Calculated properties

trigonal Al2NP in P3m1, (11-20) surface, slab thickness = 3.5 Å | PBE | computed electronic band gap 2.62 eV
ZnO, (10-10) surface, slab thickness = 5.6 Å | PBEsol | computed electronic band gap 1.28 eV; vs expt.: bulk ZnO (wurtzite, P63mc): band gap 3.2 eV
monoclinic AlGa2In2P5 in Cm, (010) surface, slab thickness = 7.9 Å | B3LYP | computed electronic band gap 2.53 eV
MoSe2, sheet | AM05 | computed electronic band gap 1.46 eV
ZrHf2S6, sheet | HSE06@PBE | computed electronic band gap 2.12 eV
monoclinic AlGaInN3 in P21, (100) surface, slab thickness = 9.8 Å | PBE0@PBE | computed electronic band gap 3.18 eV
tetragonal Al3CuGd in I4mm, (100) surface, slab thickness = 8.3 Å | PBEsol | computed electronic band gap 0.00 eV
monoclinic Ga2S3 | HSE06@PBE | computed electronic band gap 2.71 eV; vs expt.: band gap 3.05 eV (monoclinic, single crystal, 300 K, thermoreflectance)